Simulation summary

1. SmRu2Si2 (P21/m): r2SCAN mean atomic volume 17 Å^3/atom
2. MoAg2O4 (Fd-3m, No. 227): r2SCAN mean atomic volume 14 Å^3/atom [measured: volume = 14.45 Å³/atom (298 K, diffraction)]
3. W6Th2BaSi6C3 (P4/mmm, No. 123): r2SCAN mean atomic volume 17 Å^3/atom
4. TiBe2N2 (P-3m1, No. 164): r2SCAN mean atomic volume 8 Å^3/atom
5. MoTa2Te6 (C2/m, No. 12): r²SCAN+D4 mean atomic volume 27 Å^3/atom
6. CsSi21As3 (Cmmm, No. 65), spin polarization neglected: r2SCAN mean atomic volume 22 Å^3/atom
7. CdAg12Ca5Te12 (P-31m, No. 162): HSEsol mean atomic volume 26 Å^3/atom
8. Ba4O5 (R-3m, No. 166): r2SCAN mean atomic volume 21 Å^3/atom